DFT results

## AgCdGaTe₃ in Cc, monoclinic
r2SCAN+rVV10 results
atomic volume: 31.6 Å³/atom

## Ba₈Bi₁₅AsO₄₈ in P312, trigonal
r2SCAN meta-GGA results
atomic volume: 17.3 Å³/atom

## L21 Fe₂CrAl
r2SCAN meta-GGA results
atomic volume: 12.0 Å³/atom

## Sb₂TeS₂ in Pnma, orthorhombic
r2SCAN+rVV10 results
atomic volume: 29.3 Å³/atom

## TiTe₃ in P2₁/m, monoclinic
r2SCAN+rVV10 results
atomic volume: 27.4 Å³/atom

## NdTaO4 in C2/c
r2SCAN meta-GGA results
atomic volume: 13.3 Å³/atom
observed: volume = 13.12 Å³/atom (diffraction)

## Hf2N in P-3m1
r2SCAN meta-GGA results
atomic volume: 15.5 Å³/atom

## Cu₂GeSeS₂ in Cc, monoclinic
r2SCAN+rVV10 results
atomic volume: 19.1 Å³/atom